Benchmark for ZrVP (Pnma)

Volume. Calculations give 14.89 Å³/atom with PBEsol, 15.41 Å³/atom with SevenNet-l3i5 (machine-learned potential), 15.35 Å³/atom with PBE, 15.18 Å³/atom with r2SCAN+rVV10, 15.28 Å³/atom with r²SCAN and 15.35 Å³/atom with PET-MAD-S 1.6 (machine-learned potential). In the lab it is 15.39 Å³/atom (diffraction).